Computed values

Pd5AuCu8 (Amm2), pressurized to 10 GPa; MACE-MPA-0 (machine-learned potential); volume per atom 12.9 A^3/atom
BaTiPb2O6 (P4mm); MACE-MPA-0 (machine-learned potential); volume per atom 15.3 A^3/atom
PbAl2HfO6 (Amm2); HSE06; volume per atom 11.1 A^3/atom
NaNCO (R3m), pressurized to 8 GPa; PBEsol; volume per atom 11.6 A^3/atom; vs experiment: NaNCO (R3m) at ambient pressure: volume = 13.93 Å³/atom (diffraction)